Within PBE, the (10-10) surface of TiCrSe2 in P-3m1 (6.4 Å film) is found to have an electron work function of 4.43 eV.
the ordered Hf0.5Ti0.5Si2(110) surface in F222 (8.5 Å film) was studied in PBE, where its electron work function equals 4.09 eV.
Within LDA, the LaFeSi(100) surface in P4/nmm (10.1 Å film) is found to have an electron work function of 3.43 eV. As measured, LaFeSi (P4/nmm) has a work function of 3.2 eV (powder).
the ZrSnTe(100) surface in P4/nmm (6.2 Å film) was studied in PBEsol, where its electron work function equals 4.31 eV.
Within LDA, the (111) face of cerium hexaboride (CeB6) in Pm-3m (7.1 Å film) is found to have an electron work function of 4.44 eV. In experiments on it, the work function is 3.44 eV (single crystal, (111) face, 300 K, field-emission retarding potential).
the Ni2InBi(100) surface in Pmn21 (8.0 Å film) was studied in optB88-vdW, where its electron work function equals 4.21 eV.
Within r²SCAN, the hcp technetium(10-10) surface (9.4 Å film) is found to have an electron work function of 4.46 eV. In experiments on Tc (P63/mmc), the work function is 4.58 eV (polycrystal).
the CaPd2As2(100) surface in I4/mmm (8.6 Å film) was studied in r²SCAN, where its electron work function equals 4.17 eV.
Within LDA, an isolated sheet of VSnSe4 in C2/m (2 layers) (remark: doubtful) is found to have an electron work function of 5.59 eV.
Within AM05, the (110) surface of L10 PtFe in P4/mmm (9.5 Å film) is found to have an electron work function of 4.72 eV.
The (110) surface of D03 Fe3Ga in Fm-3m (4.0 Å film) was studied in r²SCAN, where its electron work function equals 4.48 eV.
the PtSn4(110) surface in Ccce (8.3 Å film) was studied in PBE, where its electron work function equals 4.15 eV. In the lab, PtSn4 (orthorhombic PtSn4, Ccce) shows a work function of 4.7 eV (film, (010) face, photoemission secondary electron cut-off).
the C40 niobium disilicide(0001) surface (8.8 Å film) was studied in PBEsol, where its electron work function equals 4.06 eV. As measured, NbSi2 (P6222) has a work function of 4.18 eV (298 K).
Within r²SCAN, the ordered W0.5Mo0.5(001) surface in P21/m (10.3 Å film) is found to have an electron work function of 4.24 eV.
Within PBEsol, the CoCu(11-20) surface in P-6m2 (6.1 Å film) is found to have an electron work function of 4.57 eV.
An isolated sheet of CuSnS2 in P4mm (2 layers) was studied in LDA (remark: doubtful), where its electron work function equals 5.75 eV.
the ZrGa3(100) surface in I4/mmm (9.7 Å film) was studied in PBEsol, where its electron work function equals 4.26 eV.
Within PBE, the MgCuAl2(001) surface in Cmcm (14.2 Å film) is found to have an electron work function of 4.29 eV.
Within r²SCAN, the (100) surface of FeB-type HfSi in Pnma (10.2 Å film) is found to have an electron work function of 2.69 eV.
Within PBEsol, the ScAgGe(10-10) surface in P-62m (9.8 Å film) is found to have an electron work function of 4.39 eV.
the marcasite-type copper diselenide(010) surface (6.1 Å film) was studied in r²SCAN, where its electron work function equals 5.31 eV.
Within LDA, the Ca2Au2Pb(100) surface in P4/mbm (7.9 Å film) is found to have an electron work function of 3.51 eV.
A film with its surfaces parallel to the (001) planes of TiMo (about 10 Å thick ({211} on the underlying cubic axes), with Nb for the outermost Ti) was studied in PBEsol, where its electron work function equals 3.78 eV.
Within LDA, the Sn(Bi) defect (site 2 of 3) in a sheet of In2SbBi (1 in 6) (remark: doubtful) is found to have an electron work function of 4.88 eV.